crystal & symmetry & system & expt. & method & remark & result \\
\hline
Al$_3$AuO$_6$ & P$\bar{1}$, No. 2 & at 2 GPa & - & HSE & - & computed E$_{gap}$ 3.32 eV \\
Au$_2$In$_3$Zn & Pn$\bar{3}$m, No. 224 & - & - & MACE-MPA-0 (machine-learned potential) & - & isotropic aggregate V$_P$ 2.829 km/s; S-wave velocity of the polycrystalline material 1.246 km/s; elastic-constant Debye temperature T$_D$ 146.0 K \\
CrGa$_{12}$ & Im$\bar{3}$, No. 204 & - & - & SevenNet-l3i5 (machine-learned potential) & - & bulk modulus B 57 GPa \\
FeRu$_6$Sb & P4/mmm, No. 123 & - & - & PET-OMat-S (machine-learned potential) & - & cell volume per atom 14.2 Å³/atom \\
CaCo$_2$Si$_2$ & I4/mmm, No. 139 & - & - & HISS+SOC & - & D(E) averaged from about 0.2 eV below to about 0.2 eV above E$_F$ 0.199 states/eV per atom \\
CoF$_6$Rb$_2$ & Fm$\bar{3}$m, No. 225 & constrained to the Cs$_2$CoF$_6$ lattice & - & HSE & - & net magnetization 0.11 μB/atom \\
C36H30O6 & P-1 & - & - & PBE0-1/3 & - & computed E$_g$^dir 2.874 eV \\
Al$_5$Ru$_6$Sn & Cmmm, No. 65 & - & - & PET-MAD-S 1.6 (machine-learned potential) & - & lowest zone-center optical phonon frequency (negative if imaginary) 116.8 cm-1 \\
C40 vanadium disilicide & P6$_2$22, No. 180 & [0001] axis strained uniaxially by -2% & - & PBEsol+DMFT & - & largest long-lived d-shell local moment in the paramagnetic state 0.210 Bohr magnetons; largest instantaneous d-shell magnetic moment 1.824 Bohr magnetons; ratio of the quasiparticle effective mass to the band mass 1.198 \\
La$_4$SbSnTe$_2$ & P2/m, No. 10 & constrained to the La$_4$SnAsTe$_2$ lattice & - & HSE & - & computed E$_{gap}$ 0.00 eV \\
S$_5$Se$_2$TeV$_4$ & P3m1, No. 156 & - & - & r2SCAN+D3(BJ) & - & ΔE$_f$ -0.92 eV/atom \\
SeSi$_2$Sn$_4$Te & P$\bar{6}$m2, No. 187 & - & - & GGA-PBEsol & without LO-TO splitting & ω$_{max}$(Γ) 237 cm-1 \\
copper(I) chromite & P6$_3$/mmc, No. 194 & (0001) plane strained biaxially by -0.75% & CuCrO2 (R-3m): ordered moment = 2.8 μB (for Cr, give or take 0.2, the largest moment of an elliptical helix, at 5 K, by neutron diffraction, on a single crystal) & DFT-LDA & - & max. atomic spin moment m$_s$ 2.623 Bohr magnetons \\
Al$_2$Ga$_3$P$_2$Sb$_3$ & I$\bar{4}$m2, No. 119 & - & - & HSE & - & computed E$_{gap}$ 0.96 eV \\
NbO$_4$W & I4$_1$md, No. 109 & - & - & HSE & - & computed E$_{gap}$ 0.00 eV \\
InGa3Al3As7 & R3m & -2.25% biaxial strain in the (0001) plane & - & BLYP & - & computed E$_g$^dir 0.477 eV \\